Simulation summary

Task: estimate the HISS result for the Sn4GeTe5(11-20) surface in R-3m (8.8 Å thick).
Answer: calculated band gap 0.81 eV

Q: What does r²SCAN give for Zr2NbVN4 in P1?
A: The calculated band gap is 0.00 eV.

Q: What does HSE give for a (010)-cut slab of RhCu5 (thickness ≈ 7 Å)?
A: The calculated band gap is 0.00 eV.

Q: What does OFR2 give for MnPdCo3Ni3 in Pm?
A: The calculated band gap is 0.00 eV.

Task: estimate the HISS result for the CuIn(100) surface in I4/m (9.4 Å thick).
Answer: calculated band gap 0.00 eV

Task: estimate the HSE result for a (0001)-cut slab of Ge3N4 (thickness ~8 Å, As replacing the outermost N atoms).
Answer: calculated band gap 2.05 eV

Q: What does GGA-PBEsol give for the (110) surface of Sc2AsSb in P4/mmm (8.4 Å film)?
A: The calculated band gap is 0.00 eV.

Task: estimate the HISS result for Cr2Rh3 in I4/mmm.
Answer: calculated band gap 0.00 eV

Q: What does HSE give for the (100) surface of LaPdGaAl2 in Imm2 (8.6 Å film)?
A: The calculated band gap is 0.00 eV.

Experimentally, NbAs2 (C2/m) has a band gap of 0 eV (a metal, no gap).
Q: What does HSE give for NbAs2 in C2/m?
A: The calculated band gap is 0.00 eV.

Q: What does HSE06+D3(BJ) give for US2Cl2 in R-3m?
A: The calculated band gap is 2.59 eV.

Q: What does HSE give for HfZr3O8 in Pm?
A: The calculated band gap is 4.46 eV.

Q: What does HISS give for the (11-20) surface of PdCo2NiGe2 in P3m1 (4.0 Å film)?
A: The calculated band gap is 0.00 eV.

Q: What does r²SCAN give for Heusler MnCu2In?
A: The calculated band gap is 0.00 eV.

Q: What does PBEsol+D3(BJ) give for K2AgBr5 in I4mm?
A: The calculated band gap is 0.40 eV.

Q: What does HISS give for the (110) surface of Sc3CuO in Cmcm (12.5 Å film)?
A: The calculated band gap is 0.00 eV.

Q: What does GGA-PBEsol give for TaNb3Sn2O12 in P1?
A: The calculated band gap is 1.79 eV.

Q: What does HISS give for the Ta4Nb5(10-10) surface in P-3m1 (16.1 Å thick)?
A: The calculated band gap is 0.00 eV.

Q: What does HSE give for TaNbMo2 in Cmm2?
A: The calculated band gap is 0.00 eV.

Q: What does HSE give for a (100)-cut slab of Nb2Au (thickness ≈ 8 Å)?
A: The calculated band gap is 0.00 eV.

Task: estimate the EV93 result for the AuGaSe2(101) surface in P4_2/m (13.2 Å thick).
Answer: calculated band gap 2.27 eV

Task: estimate the HISS result for a two-dimensional structure of MnS2O6F2 in P-3 (1-layer-thick film).
Answer: calculated band gap 7.38 eV

Experimentally, bulk InP (zincblende, F-43m) has a band gap of 1.42 eV.
Q: What does mBEEF give for the InP(110) surface (10.4 Å thick)?
A: The calculated band gap is 1.58 eV.

Q: What does HSE give for ZrAuCu in P-6m2?
A: The calculated band gap is 0.00 eV.

Q: What does optPBE-vdW give for the Co2Ni(110) surface in I4/mmm (8.6 Å thick)?
A: The calculated band gap is 0.00 eV.

Q: What does r²SCAN give for a (110) film of Zr3RhN (about 9 Å thick (on the ordered crystal's own axes), with Sn for the outermost Zr)?
A: The calculated band gap is 0.00 eV.

Q: What does HSE give for Zr3CN in Imm2?
A: The calculated band gap is 0.00 eV.

When Cd0.6Mg0.4Te (alloy, F-43m) is measured, the band gap is 2.35 eV (film, 5 K).
Task: estimate the HSE result for the Mg2Cd3Te5(100) surface in C2 (10.2 Å thick).
Answer: calculated band gap 1.90 eV

Q: What does HSE give for the TaSiP(100) surface in P4/nmm (8.5 Å thick)?
A: The calculated band gap is 0.00 eV.

Task: estimate the GGA-PBEsol result for Au2Ag4InSn3 in Amm2.
Answer: calculated band gap 0.00 eV

Task: estimate the sX-LDA result for the (010) surface of Ga2Al3AsSb4 in Cm (4.3 Å film).
Answer: calculated band gap 1.75 eV

Task: estimate the HISS result for the (001) surface of NaSO4 in P-1 (5.8 Å film).
Answer: calculated band gap 7.92 eV